| Formula | Space group | Case | Theory | Volume [Å³ per atom] | observed |
|---|---|---|---|---|---|
| Mg$_3$Nb$_2$O$_8$ | No. 64 | - | HSE06 | 12 | - |
| HfIr$_3$Si$_2$ | No. 164 | - | r2SCAN | 15 | - |
| Ta3Si2B4 | Immm | no spin | PBE | 11 | - |
| C40 tantalum disilicide | No. 181 | - | PBE | 15 | volume 14.47 Å³/atom (diffraction) |
| CsCl-type HfPd | - | - | PBE | 18 | - |
| MnGeF7 | P21 | - | r2SCAN+U+rVV10 | 11 | - |
| Ba$_2$YInS$_5$ | No. 36 | - | r2SCAN+rVV10 | 26 | - |
| CoIBr | No. 24 | - | PBE0 | 37 | - |